Compound & Space group & System & measured & Method & Remark & Result \\
\hline
intermetallic FePtNi & #107 & +0.8% (110) biaxial strain & - & DFT (r2SCAN) & - & a-axis length 2.687 Å; c lattice constant 10.70 Å; density ρ 13.32 g cm⁻³; avg. NN distance rNN 2.540 Å; smallest first-neighbour distance of iron 2.487 Å; maximum distance from Fe to its first-shell neighbors 2.687 Å \\
Al1 As1 In4 Sb4 & #160 & - & - & DFT (r2SCAN) & - & a-axis length 4.520 Å; c lattice constant 55.39 Å; density ρ 5.330 g cm⁻³; avg. NN distance rNN 2.729 Å \\
francium potassium hydride FrK2H3 & #164 & - & - & DFT (r2SCAN) & - & a-axis length 4.188 Å; c lattice constant 10.39 Å; density ρ 3.199 g cm⁻³; avg. NN distance rNN 2.931 Å; mean separation ⟨d⟩ between potassium and its 6 closest neighbors 2.887 Å \\
Hf1 S3 Sn1 Te1 & #156 & - & - & r²SCAN+rVV10 & - & a-axis length 3.743 Å; c lattice constant 12.42 Å; density ρ 5.742 g cm⁻³; avg. NN distance rNN 2.629 Å \\
S2 Se3 Te1 Zn6 & #1 & uniaxially strained by +0.75% along [001] & - & DFT (r2SCAN) & - & a-axis length 6.896 Å; unit-cell edge length b 6.915 Å; c lattice constant 6.969 Å; density ρ 5.032 g cm⁻³; avg. NN distance rNN 2.395 Å; smallest first-neighbour distance of tellurium 2.593 Å \\
Zr3SeS5 & R3 & +1% biaxial strain in the (0001) plane & - & HSE06+D3 & - & a-axis length 6.433 Å; c lattice constant 18.15 Å; density ρ 3.929 g cm⁻³; avg. NN distance rNN 2.576 Å; smallest first-neighbour distance of sulfur 2.561 Å; maximum distance from S to its first-shell neighbors 2.565 Å \\
BaCu2Al & R-3m & +0.75% uniaxial strain along [0001] & - & DFT (r2SCAN) & - & a-axis length 4.298 Å; c lattice constant 17.33 Å; density ρ 5.237 g cm⁻³; avg. NN distance rNN 2.673 Å; smallest first-neighbour distance of aluminum 2.500 Å; maximum distance from Al to its first-shell neighbors 2.500 Å \\
vanadium fluoride VF5 & #9 & at 1.5 gigapascals & - & r²SCAN+D3(BJ) & doubtful: two programs disagree under rVV10 & a-axis length 7.235 Å; unit-cell edge length b 5.867 Å; smallest first-neighbour distance of fluorine 1.698 Å; relative change in volume ΔV/V0 -8.428 % \\
Cu3Au-type TiPt3 & - & - & a = 3.898 Å (L1_2, 298 K) & DFT (r2SCAN) & - & a-axis length 3.921 Å; density ρ 17.44 g cm⁻³; avg. NN distance rNN 2.772 Å; mean separation ⟨d⟩ between titanium and its 12 closest neighbors 2.772 Å \\
NS & P21/c & - & a = 4.153, b = 4.439, c = 7.637 Å (295 K, on the paper's own axes) & HSE06+D3 & doubtful: a label or description may not fit the structure that was computed & a-axis length 4.428 Å; unit-cell edge length b 4.815 Å; c lattice constant 7.357 Å; β angle of the conventional unit cell 111.7 deg \\
cadmium tin sulfide Cd4SnS5 & #139 & at 1 gigapascals & - & DFT (r2SCAN) & - & a-axis length 3.900 Å; c lattice constant 27.35 Å; density ρ 5.815 g cm⁻³; avg. NN distance rNN 2.697 Å; smallest first-neighbour distance of sulfur 2.681 Å; maximum distance from S to its first-shell neighbors 2.820 Å \\
intermetallic Cu3Au2Sn & #12 & - & - & DFT (r2SCAN) & - & a-axis length 8.910 Å; c lattice constant 6.420 Å; density ρ 12.50 g cm⁻³; avg. NN distance rNN 2.626 Å; β angle of the conventional unit cell 109.7 deg; smallest first-neighbour distance of gold 2.618 Å \\